Calculated properties

DFT-r2SCAN gives Zr3NbC4 (Pm-3m) a volume of 12.6 Å³/atom.

DFT-PBEsol predicts that ferroelectric LiTaO3 (No. 161) (+1.2% isotropic strain within the (11-20) plane) has a volume of 10.7 Å³/atom. Experimentally, unstrained LiTaO3 (R3c) has a volume of 10.56 Å³/atom (diffraction).

SevenNet-0 (machine-learned potential) gives zinc-blende Sn0.5Ge0.5 a volume of 30.0 Å³/atom.

DFT-PBE predicts that Li2PbSi (No. 194) (at 1 GPa) has a volume of 21.8 Å³/atom.

PET-MAD-S 1.6 (machine-learned potential) gives ordered Si0.875Ge0.125 (No. 215) a volume of 20.5 Å³/atom.

DFT (LDA) gives PbTe (P63/mmc) a volume of 32.7 Å³/atom. Experiment gives PbTe (Fm-3m) a volume of 33.90 Å³/atom (diffraction).

SevenNet-l3i5 (machine-learned potential) predicts that HgZn5Se6 (No. 6) has a volume of 24.8 Å³/atom.

MEAM (force field) predicts that MnFeCo3Ni3 (P4mm) has a volume of 11.2 Å³/atom.